First-principles data

Within r²SCAN, monoclinic Ta2NiSe7 [C2/m] is found to have a volume of 22.8 Å³/atom. Within r²SCAN, NaLiLa2O4 [I-4m2] is found to have a volume of 16.2 Å³/atom. Within r²SCAN+rVV10, tetragonal ZnGeN2 [I-42d] is found to have a volume of 11.2 Å³/atom. Measurements on ZnGeN2 (Pna21) find a volume of 11.40 Å³/atom (diffraction). orthorhombic Pt2Mg5Pr [Immm] was studied in GGA-PBEsol, where its volume equals 21.2 Å³/atom. Within r²SCAN, hexagonal ZnK2Ge3 [P6/mmm] is found to have a volume of 27.5 Å³/atom. Within r²SCAN+rVV10, tetragonal Cu2Bi2O5Br [P4/mmm] is found to have a volume of 15.4 Å³/atom. monoclinic CsB2F7 [C2] was studied in GGA-PBE, where its volume equals 18.0 Å³/atom. hexagonal PdMgLu [P-62m] was studied in r²SCAN, where its volume equals 20.6 Å³/atom. Within GGA-PBE, monoclinic LaB3O6 [Cc] (nonmagnetic calculation) is found to have a volume of 9.7 Å³/atom. In the lab, LaB3O6 (C2/c) shows a volume of 10.60 Å³/atom (diffraction). Within r²SCAN, hexagonal PbK9 [P-6m2] is found to have a volume of 71.8 Å³/atom. Within r²SCAN, ReRuB4 [P-6m2] is found to have a volume of 8.9 Å³/atom. Within r²SCANh, tetragonal FeCoBi2O6 [P4mm] is found to have a volume of 13.1 Å³/atom. cubic Co7Fe [Fm-3m] was studied in r²SCAN, where its volume equals 11.0 Å³/atom. Within GGA-PBE, orthorhombic Fe2KF7 [Immm] is found to have a volume of 15.3 Å³/atom. Within r²SCAN, cubic OsV6Ti [Pm-3] is found to have a volume of 13.8 Å³/atom. Within r²SCAN, tetragonal AlGaFe3Mo [P4/nmm] is found to have a volume of 12.9 Å³/atom. Ruddlesden-Popper TiSr2O4 was studied in r²SCANh, where its volume equals 13.5 Å³/atom. In the lab, it shows a volume of 13.58 Å³/atom (diffraction). B7O9F3 [R3] was studied in GGA-PBE, where its volume equals 26.5 Å³/atom. orthorhombic Ni7Ti9 [Amm2] (nonmagnetic calculation) was studied in r²SCAN, where its volume equals 13.9 Å³/atom. tetragonal CdSiSb2 [I-42d] was studied in r²SCAN+rVV10, where its volume equals 29.9 Å³/atom. Within r²SCAN, tetragonal Sn2Ni2La [I4/mmm] (nonmagnetic calculation) is found to have a volume of 20.3 Å³/atom. Within GGA-PBE, tetragonal YAgTe2 [P-42_1m] is found to have a volume of 30.0 Å³/atom. cubic Au2KCs [Fm-3m] was studied in r²SCAN+rVV10, where its volume equals 33.3 Å³/atom. Within GGA-PBE, orthorhombic AgMgEu [Pnma] is found to have a volume of 26.4 Å³/atom.